Calculated properties

According to PBE+U, TiSiO4 (titanium orthosilicate) [Cmmm, #65] has a calculated smallest valence-to-conduction band gap at the same k-point of 1.344 eV. At the PBE level, ordered In0.5Al0.5N [P3m1, #156] shows an isotropic shear modulus μ (Hill approximation) of 75.54 GPa, a Young's modulus E in the Hill approximation of 194.2 GPa, an elastic stiffness coefficient c11 of 252.2 GPa, an elastic stiffness coefficient c12 of 99.20 GPa and an elastic stiffness coefficient c13 of 85.34 GPa. At the PET-MAD-S 1.6 (machine-learned potential) level, thortveitite-type cadmium diarsenate (under biaxial strain of +1.5% in the (001) plane) shows an E_strained − E_unstrained of 2.151 meV atom⁻¹ and a mean in-plane stress σ∥ (positive = tensile) of 1.659 GPa. According to PET-MAD-S 1.6+D3(BJ) (machine-learned potential), BiSbSeTe2 [Cm, #8] (uniaxial strain ∥ [100]: -2.4%) has an E_strained − E_unstrained of 1.449 meV atom⁻¹ and a σ (uniaxial, tension positive) of -0.601 GPa. According to PBEsol, BaPbRu2O6 [I-42m, #121] has an enthalpy of formation of -1.43 eV/atom. At the PBEsol level, Li2PdO2 [Immm, #71] (same cell size and shape as Li2CuO2) shows a calculated band-gap energy of 1.31 eV. According to CHGNet 0.3.0 (machine-learned potential), AuAg [P4/mmm, #123] has a bulk modulus B of 98 GPa. According to PBEsol, La4MgOS6 [P63mc, #186] has a calculated smallest valence-to-conduction band gap at the same k-point of 2.777 eV. At the LDA level, TiOCl (titanium(III) oxide chloride) [Pmmn, #59] (under biaxial strain of +3% in the (001) plane) shows an atomic volume of 15.6 Å³ per atom. As measured, unstrained TiOCl (Pmmn) has a volume of 17.14 Å³/atom (diffraction). At the r2SCAN level, Ru11Pt [Pmm2, #25] (uniaxial strain ∥ [100]: +1.5%) shows a unit-cell edge length a of 2.749 Å, a cell parameter along the b axis of 12.82 Å, a unit-cell edge length c of 4.676 Å, a calculated density of 13.17 g/cm³, a ⟨dNN⟩ of 2.626 Å and a distance from platinum to the closest atom in its first coordination shell of 2.683 Å. According to PBEsol, BiCoO3 (bismuth cobaltate) [R3c, #161] (under biaxial strain of +1% in the (0001) plane) has an ε⊥ (normal to the (0001) plane) of -1.069 %. According to PET-OMat-S (machine-learned potential), HgZnSSe [P4/mmm, #123] has a softest optical mode frequency at q = 0 (negative if unstable) of -128.9 cm-1. At the r2SCAN level, NiPtAgAl [F-43m] shows a calculated band-gap energy of 0.00 eV. According to HSE06@PBE, GeSi3O8 [P-4] (+1.5% biaxial strain in the (001) plane) has a calculated band-gap energy of 7.15 eV. At the AM05 level, CuAl2-type chromium diantimonide (without spin polarization) (remark: doubtful: it includes the strain energy of another functional's geometry) shows an E − E(FM start) of 129.5 meV per Cr atom. At the PET-OMat-S (machine-learned potential) level, MgZnPI [P3m1, #156] (under biaxial strain of -0.8% in the (0001) plane) shows an atomic volume of 29.0 Å³ per atom.